DFT results

HSE06+D3(BJ) predicts that C₁₄H₁₀N₄O₄ [P1̄, No. 2] (uniaxial [100] strain of -2.4%) has a computed VBM–CBM gap of 4.20 eV.
rSCAN predicts that Ta2Cr3C2N3 [P3m1] (-1.5% biaxial strain in the (0001) plane) has a density of states within about 0.2 eV of the Fermi energy of 0.229 states/eV per atom.
rVV10+SOC gives USbS [P4/nmm] a density of states within about 0.2 eV of the Fermi energy of 1.273 states/eV per atom, a maximum site-projected spin moment of 2.038 μB and a maximum absolute local orbital moment of 2.288 μB.
r2SCAN meta-GGA gives Al₂GaInAu₄S₈ [Amm2, No. 38] a hole conductivity effective mass (directional harmonic mean) of 0.985 m_0 and a median photon energy hν for optical transitions of 5.440 eV.
HSE06 hybrid DFT gives BaSnCuSe3 [P21/m] a computed VBM–CBM gap of 0.00 eV.
PET-OMAD-S (machine-learned potential) gives In6GaAs6Sb [R3m] a bulk modulus B0 of 52 GPa.
DFT-LDA predicts that Nb₄Ta₃Hf [Cmmm, No. 65] (remark: doubtful: it includes the strain energy of another functional's geometry) has a ΔEf of 0.06 eV/atom.
revM06 predicts that Mg₂PbAs₂O₈ [R3̄, No. 148] (lattice fixed to that of BaMg₂As₂O₈) has a computed smallest valence-to-conduction band gap at the same k-point of 7.091 eV.
DFT-LDA predicts that AuLi₂Sb [F4̄3m, No. 216] (uniaxial [110] strain of +0.75%) has a V/N of 16.9 Å³ per atom. Experimentally, unstrained AuLi2Sb (F-43m) has a volume of 16.71 Å³/atom (diffraction).
PBEsol+D3 gives Ag₂BrI [P4/mmm, No. 123] a Hill shear modulus of 13.30 GPa, an E_Hill of 37.33 GPa, an elastic modulus C11 of 82.62 GPa, an elastic modulus C12 of 70.21 GPa and an elastic modulus C13 of 38.25 GPa.
HSEsol gives Pb₂TiBaO₆ [P4mm, No. 99] a computed VBM–CBM gap of 1.38 eV.
HSE06 hybrid DFT predicts that TaLiO₃ [Pnma, No. 62] (at p = 6 GPa) has a computed smallest valence-to-conduction band gap at the same k-point of 4.546 eV. Measurements on TaLiO3 (R3c) at ambient pressure find a smallest direct gap of 4.9 eV (298 K).
PET-MAD-S 1.6 (machine-learned potential) predicts that Sc2AuIn [P4/mmm] has a bulk modulus B0 of 76 GPa.
HSE06 hybrid DFT predicts that Ge₃Si₃N₈ [R3, No. 146] (-0.75% (0001) biaxial strain) has a computed VBM–CBM gap of 4.76 eV.
MACE-MPA-0 (machine-learned potential) gives CrBaF₆ [Fm3̄m, No. 225] a Hill shear modulus of 19.16 GPa, an E_Hill of 49.31 GPa, an elastic modulus C11 of 89.70 GPa, an elastic modulus C12 of 12.93 GPa, an elastic modulus C44 of 11.56 GPa and a Voigt-Reuss-Hill Poisson ratio ν_VRH of 0.287.
DFT-LDA predicts that SnFe₂La [P6₃/mmc, No. 194] has a density of states within about 0.2 eV of the Fermi energy of 1.006 states/eV per atom, a spin polarization around the Fermi energy of -12.39 %, a Hill shear modulus of 34.47 GPa, an E_Hill of 91.59 GPa, an elastic modulus C11 of 169.4 GPa and an elastic modulus C12 of 100.2 GPa.
r2SCAN meta-GGA predicts that CdAg₄La₅ [P4/mmm, No. 123] (+1% (001) biaxial strain) (remark: doubtful) has a strain energy of 0.923 meV atom⁻¹.
PET-OMat-S (machine-learned potential) predicts that Bi₂InAg₂ [P2₁/m, No. 11] (remark: without LO-TO splitting) has a highest-frequency Γ mode without LO–TO splitting of 122 cm-1.
r2SCAN+rVV10 gives W₅NbTa₄ [P4/mmm, No. 123] a density of states within about 0.2 eV of the Fermi energy of 0.682 states/eV per atom.
PET-OMat-S (machine-learned potential) gives CoNb₃Zr [R3m, No. 160] (remark: without LO-TO splitting) a highest-frequency Γ mode without LO–TO splitting of 215 cm-1.
DFT (PBEsol) predicts that FeScC₂ [Amm2, No. 38] (lattice fixed to that of ErFeC₂) has a Voigt-Reuss-Hill Poisson ratio ν_VRH of 0.297, a longitudinal sound speed in the polycrystalline material of 6.595 km s⁻¹, an aggregate shear-wave velocity VS of 3.541 km s⁻¹ and a θD^el of 520.0 K.
GLLB-SC gives cotunnite (PbCl2) [Pnma] (+0.75% shear strain between [010] and [100]) an electron effective mass of 0.96 m_0.
DFT (PBEsol) gives AuRu₅ [P4/mmm, No. 123] a min. optical phonon freq. at Γ (imag. as negative) of 81.33 cm-1.
r2SCAN meta-GGA gives α-WP₂ a computed VBM–CBM gap of 0.00 eV. When WP2 (Cmc21) is measured, the band gap is 0 eV (a metal, no gap).
rev-vdW-DF2 predicts that Al₆Se₅S [P3m1, No. 156] (+1.5% (0001) biaxial strain) has an electron effective mass of 0.44 m_0.
DFT (PBEsol) gives CaGe₂P₂ [R3̄m, No. 166] (+1.6% (0001) biaxial strain) a density of states within about 0.2 eV of the Fermi energy of 0.080 states/eV per atom, a strain energy of 4.534 meV atom⁻¹ and a mean in-plane stress (negative in compression) of 2.312 GPa.
PBEsol+D3(BJ) predicts that MgHg4Zn3S8 [P3m1] has a computed VBM–CBM gap of 0.57 eV.
SG4 gives Al₃CuAg₄ [P2/m, No. 10] a density of states within about 0.2 eV of the Fermi energy of 0.254 states/eV per atom.
r2SCAN+D3(BJ) predicts that TiSe₂ [P6₃mc, No. 186] (+1.6% (0001) biaxial strain) has a strain perpendicular to the (0001) plane of -1.001 %.
r2SCAN meta-GGA predicts that Ba5SrLa2In8 [I4/mmm] (+2% biaxial strain in the (100) plane) has a density of states within about 0.4 eV of the Fermi energy of 0.646 states/eV per atom, a strain energy of 6.211 meV atom⁻¹ and a mean in-plane stress (negative in compression) of 1.331 GPa.
PBEsol+DMFT gives MoTa₂Ge₂Si₄ [C2, No. 5] (at p = 6 GPa) a computed VBM–CBM gap of 0.00 eV.
PBEsol+DMFT predicts that VKS₂O₈ [C2/m, No. 12] has a largest long-lived d-shell local moment in the paramagnetic state of 1.972 μB and an instantaneous d-shell moment (maximum over sites) of 2.151 μB.